Formula; Symmetry; Functional; Result; lab value
fluorite-type SrCl2; Fm-3m; r2SCAN meta-GGA; mean atomic volume 29 Å³ per atom; volume = 28.23 Å³/atom (diffraction)
BaSrPdTeO6; I-4; r2SCAN meta-GGA; net magnetic moment μ 0.0 μB per atom; -
tetragonal Cl4 Li1 Rb1 Zn1; I4̄, no. 82; r²SCANh; calculated E_g 6.4 eV; -
orthorhombic As1 H5 Si1; Cmc2₁, no. 36; r²SCAN+D4; lattice energy (E_latt) 32.8 kJ mol⁻¹; -
orthorhombic B2 Cs1 F7; Pba2, no. 32; GGA-PBE; "calculated density 2.61 g/cm3; energy relative to competing phases 0 meV per atom; cohesive energy of the solid 5.08 eV atom⁻¹"; -
tetragonal F6 Li1 Mn1 V1; P4₂nm, no. 102; r²SCAN+rVV10; mean atomic volume 11 Å³ per atom; volume = 11.72 Å³/atom (293 K, diffraction)
K2SnGeF6; Pm; rev-vdW-DF2; mean atomic volume 19 Å³ per atom; -
MnPd3O4; Cmmm; r²SCAN+U; "calculated density 7.17 g/cm3; energy relative to competing phases 81 meV per atom"; -